Computed values

When Sn4S5 (I4/m, tetragonal) is calculated with r2SCAN+rVV10, the density is 4.87 g/cc, the formation energy with respect to competing phases is 105 meV per atom, the cohesive energy per atom is 3.67 eV/atom and the DOS at the Fermi level is 0.37 per eV per atom. When Sc6As5S (C2/m, monoclinic) is calculated with r²SCAN, the heat of formation is -1.71 eV/atom. When a (001)-oriented CdNa8 surface (I4/mmm, tetragonal) is calculated with r2SCAN+rVV10, the WF is 2.83 eV. We ran DD-r2SCANH with spin-orbit coupling on HfBaN2 (P4/nmm, tetragonal) and found that its smallest vertical gap relative to the band gap Eg, both from DD-r2SCANH is 0.00 eV. We ran r²SCAN on CrGeO4 (I4_1md, tetragonal) and found that its percentage of the positive CTE contribution offset by negative-Grüneisen modes at 300 K (r2SCAN) is 0.00 %, its αV/3 at 300 K (r2SCAN, full QHA) is 5.8 ppm/K and its isochoric thermal pressure coefficient γV over the range 300 to 1000 K from r²SCAN is 5.56 MPa/K. When Zn2Cd2TeS3 (C2, monoclinic) is calculated with r2SCAN+rVV10, the modulus of rigidity (G) is 22 GPa and the elastic modulus (E) is 60 GPa. When Ti5Si3C (P6_3/mcm, hexagonal) is calculated with r²SCAN, the hyperbolic bandwidth is 0.00 eV, the C* is 5, the L* value is 77, the a* (redness/greenness) is -3, the colour coordinate b* is 4 and the smallest principal plasma frequency ħω_p is 2.60 eV. We ran r²SCAN on a (10-11)-oriented CaAl2Si2-type Cd2BaAs2 surface and found that its E_surf is 0.40 J/m². We ran r2SCAN+rVV10 on PbSb2Te4 (R-3m) and found that its modulus of rigidity (G) is 22 GPa and its elastic modulus (E) is 54 GPa. We ran r²SCAN on Co2Si-type dinickel germanide and found that its resistivity ρ at 300 K is 22.4 uOhm cm. When a (11-2)-oriented NbTi5C3 surface (C2/m, monoclinic) is calculated with r2SCAN+rVV10, the E_surf is 2.65 J/m². We ran r²SCAN on a (010)-oriented Cu8GeS6 surface (Pna2_1, orthorhombic) and found that its E_surf is 0.32 J/m². When CuNi7 (Fm-3m, cubic) is calculated with r²SCAN, the magnetic moment per atom is 0.58 μB/atom. When ZrHSe (P-6m2, hexagonal) is calculated with r2SCAN+rVV10, the unscreened plasma frequency along a is 5.58 eV, the ħω_p,b is 5.58 eV, the ħω_p,c is 6.25 eV and the largest principal plasma frequency is 6.25 eV. When HfLa4N5 (C2/m, monoclinic) is calculated with r²SCAN, the mean atomic volume is 16.9 Å3/atom. We ran r²SCAN on MgCuCsS2 (Cmme, orthorhombic) and found that its modulus of rigidity (G) is 13 GPa and its elastic modulus (E) is 33 GPa. When Te2O5 (P21) is calculated with r2SCAN's bands fitted to HSE06's (with spin-orbit coupling), the Eg used (HSE06+SOC) is 3.25 eV. When Sn12Pd4La (Im-3, cubic) is calculated with Eliashberg theory (on r2SCAN's linear response, with PBEsol's spin-orbit correction), the Sommerfeld constant from r2SCAN with any spin-orbit coupling correction included is 30.16 mJ/(mol K²), the r2SCAN superconducting critical temperature from the anisotropic Eliashberg equations with any spin–orbit coupling (SOC) correction applied is 2.2 K, the electron-phonon mass enhancement parameter λ is 0.71, the isotropic Eliashberg Tc is 2.2 K, the relative spread of the superconducting gap over the Fermi surface (r2SCAN, with any SOC correction) is 10 % and the clean-limit λL (r2SCAN, SOC-corrected where applicable) is 85 nm. We ran first-order quasi-harmonic phonons in HSE06 (with r2SCAN's k-mesh correction) on alpha-PbO2-type SnO2 (Pbcn) and found that its HSE06 volume at 300 K including vibrational effects is 11.88 Å3/atom and its degree of cancellation of the positive part of the thermal expansion by negative-γ phonon modes at 300 K with the HSE06 hybrid functional is 4 %. When SnO2 (P42/mnm) is measured, the volume is 11.92 Å³/atom (diffraction). We ran evGW0 on Al2C3N6 (R-3c, rhombohedral) and found that its computed band gap is 5.81 eV. We ran r2SCAN+rVV10, from the optical spectrum on GeNbTe6 (Pm, monoclinic) and found that its plasma frequency of the conduction electrons is 3.17 eV. We ran r2SCAN+rVV10 on a (110)-oriented ordered Sr0.5Ca0.5F2 surface (Cmc2_1, orthorhombic) and found that its E_surf is 0.65 J/m². When Ru2O5 (C2/c) is calculated with r2SCAN, by a search for non-collinear orders, the M_tot (noncollinear) is 0.00 μB per formula unit. When a (101)-oriented AlFe8 surface (I4/mmm, tetragonal) is calculated with r²SCAN, the E_surf is 2.34 J/m². We ran r²SCAN on a (100)-oriented Co2FeMn surface (P4/mmm, tetragonal) and found that its E_surf is 2.61 J/m². When V2TiO4 (Fd-3m, cubic) (temperature: 300) is calculated with Boltzmann equation in the hybrid HSE06, the mode-averaged relative phonon linewidth ⟨Γ/ω⟩ (HSE06 + BTE, 300 K) is 0.94 %. When ZrTi3C4 (Cmmm) is calculated with r²SCAN, the bulk modulus K is 250 GPa. We ran r²SCAN on Hf5O2 (C2/c, monoclinic) and found that its computed band gap is 0.00 eV. When Zr3TiN4 (Cmmm) is calculated with r²SCAN, the modulus of rigidity (G) is 163 GPa and the elastic modulus (E) is 406 GPa. When SnCdF6 (R-3, rhombohedral) is calculated with HSE, the computed direct gap Eg^dir is 6.25 eV. We ran r²SCAN on a (001)-oriented tetragonal zirconium oxide sulfide surface and found that its E_surf is 0.47 J/m². We ran r²SCAN on CrPdO2 delafossite and found that its bulk modulus K is 190 GPa.